Simulation summary

SrAg2GaSi in I4mm / PBEsol / V/N 20.3 Å3/atom
LuNi4Au in F-43m / r²SCAN / V/N 13.4 Å3/atom
La2Ag2SiGa in P3m1 / r²SCAN / V/N 24.3 Å3/atom
Cu2PtNiAl2 in P4mm / vdW-DF2 / V/N 14.3 Å3/atom
AgPt2Cu in Pmmm / PBEsol / V/N 14.6 Å3/atom
Nb3C2 in R-3c / PBEsol / V/N 12.7 Å3/atom
ZrNi2Si2 in I4/mmm, +0.75% uniaxial strain along [001] / MS1 / V/N 13.5 Å3/atom [experiment: unstrained ZrNi2Si2 (I4/mmm): volume = 13.61 Å³/atom (diffraction)]
scheelite LuNbO4 in I41/a, +1% biaxial strain in the (001) plane / PET-MAD-S 1.6 (machine-learned potential) / V/N 12.0 Å3/atom
D019 MoIr3 / optB86b-vdW / V/N 14.5 Å3/atom [experiment: volume = 14.29 Å³/atom (diffraction)]
ScPdCu in I4mm / PET-MAD-S 1.6 (machine-learned potential) / V/N 15.8 Å3/atom
InGa3Sb3As in P3m1 / LDA / V/N 27.6 Å3/atom
CaY2Cu in P4/mmm / r²SCAN / V/N 29.2 Å3/atom
ordered In0.5Ga0.5P in P3m1 / AM05 / V/N 22.8 Å3/atom
IrSnTe in P2_1/c, -1.5% biaxial strain in the (001) plane / HISS+SOC / V/N 21.6 Å3/atom
chalcopyrite AgAlTe2 / optB88-vdW / V/N 32.0 Å3/atom [experiment: volume = 29.31 Å³/atom (diffraction)]
PdAuCuIn in Pmmm / PBEsol / V/N 15.7 Å3/atom